First-principles data

BaHgS2 (Pmc21) by r2SCAN+rVV10 -> cell length a 4.218 Å, b lattice parameter 14.363 Å, c-axis length 7.337 Å [experimental value: a = 4.217, b = 14.409, c = 7.335 Å (296 K, diffraction, on the paper's own axes)]
triclinic silver dimolybdate by PBE0 (remark: it relaxed far from the starting structure) -> electronic dielectric constant 4.20
pyrochlore neodymium zirconate by optB86b-vdW -> volume 14 Å³ per atom [experimental value: volume = 13.86 Å³/atom (diffraction)]
wolframite-type manganese tungstate by PBE+U -> computed direct gap E_g^dir 3.01 eV
TlAgSe2 (P-31m) by hybrid DFT (HSE06) -> volume 28 Å³ per atom [experimental value: volume = 28.01 Å³/atom (diffraction)]
CsCl-type CsAu (Pm-3m) by DFT (r2SCAN) -> cell length a 4.274 Å [experimental value: a = 4.262 Å (diffraction)]
InF3 (indium fluoride) (R-3c, rhombohedral) by DFT-PBE -> volume 16 Å³ per atom [experimental value: volume = 15.19 Å³/atom (diffraction)]
GdAgGe (P-62m, hexagonal) by rev-vdW-DF2 -> net magnetization 2.3 Bohr magnetons per atom
FeSi-type RuGe by HSE06+D3 -> ΔE_f -0.5 eV/atom
LiNb3O8 (lithium triniobate) (P21/c, monoclinic) by HSEsol -> computed direct gap E_g^dir 4.76 eV [experimental value: band gap = 3.71 eV (powder, diffuse reflectance)]
A-lanthanum oxide by vdW-DF3-opt2 -> G (polycrystalline average) 44.0 GPa, isotropic Young's modulus 118 GPa, Poisson's ratio (polycrystalline average) 0.338, elastic tensor component C11 210 GPa, elastic tensor component C12 126 GPa, elastic tensor component C13 84.5 GPa
Cs5P5Se12 (P-4, tetragonal) by BEEF-vdW -> volume 37 Å³ per atom [experimental value: volume = 33.46 Å³/atom (292 K, diffraction)]
zircon-type erbium orthovanadate by vdW-DF-cx -> volume 13 Å³ per atom [experimental value: volume = 13.17 Å³/atom (diffraction)]
zircon-type terbium vanadate by rVV10 -> volume 14 Å³ per atom [experimental value: volume = 13.44 Å³/atom (diffraction)]
CsDyZnTe3 (Cmcm, orthorhombic) by vdW-DF-cx -> cell length a 4.346 Å, b lattice parameter 16.693 Å, c-axis length 11.525 Å [experimental value: a = 4.384, b = 16.709, c = 11.619 Å (153 K, diffraction, on the paper's own axes)]
Cs2W3O9(TeO3) (P63, hexagonal) by BLYP (remark: of the electrons alone, at long wavelengths) -> index of refraction (n) 2.03, birefringence Δn 0.205